When rhombohedral NbAu3Se3S (space group R3m) is calculated with PET-OMAD-S (machine-learned potential), the shear modulus (Hill average) is 21.03 GPa, the Young's modulus (Hill average) is 53.06 GPa and the highest zone-centre vibration of the computed cell is 366.1 cm⁻¹. When orthorhombic ZrAs2 (space group Pnma) is calculated with optB88-vdW, the density of states within about 0.4 eV of the Fermi level is 0.185 states/eV per atom. We ran SCAN on LiCuHgI4 (space group P222) (remark: doubtful) and found that its mean electron mass is 0.28 electron masses. We ran PBEsol on a (10-10) film of ZnO (about 8 Å thick, with Te for the outermost O) and found that its work function is 3.55 eV. When the (001) surface of cubic NiS (space group Fm-3m) (14.0 Å thick film) is calculated with PBE, the density of states within about 0.2 eV of the Fermi level is 0.796 states/eV per atom. When a (010) film of FeSb2 (about 13 Å thick) is calculated with PBEsol (remark: doubtful), the work function is 4.69 eV. When Nb incorporated on the Zr sublattice in tetragonal ZrSeF2 (space group P4/mmm) (1 of 8 replaced) is calculated with PBE, the substitution energy is 3.04 eV. We ran LDA on a 2D form of hexagonal InTe (space group P-6m2) (2 layers thick) (remark: doubtful) and found that its mean electron mass is 0.12 electron masses. Experiment gives undoped ZrSe2 (P-3m1) a band gap of 1.2 eV. When N incorporated on the Se sublattice (4-fold site) in monoclinic ZrSe2 (space group P2_1/c) (1 of 16 replaced) is calculated with LDA, the calculated widest gap near the Fermi level is 0.524 eV and the calculated gap between filled and empty levels is 0.000 eV. When a neutral missing Pt atom (5-fold site) in tetragonal Pt2YSi2 (space group P4/nmm) (30-atom host supercell) is calculated with r²SCAN, the mean outward shift of the defect site's first shell of neighbours is -0.244 Å and the largest shift of a host atom is 0.291 Å. Experiment gives CdS (F-43m) a volume of 24.81 Å³/atom (diffraction). We ran PET-MAD-S 1.6 (machine-learned potential) on zinc-blende CdS (space group F-43m) and found that its volume is 25.4 Å³ per atom. We ran PBEsol on the (100) surface of monoclinic Ni4Pd (space group C2/m) (7.2 Å thick film) and found that its net moment is 0.63 μB per atom.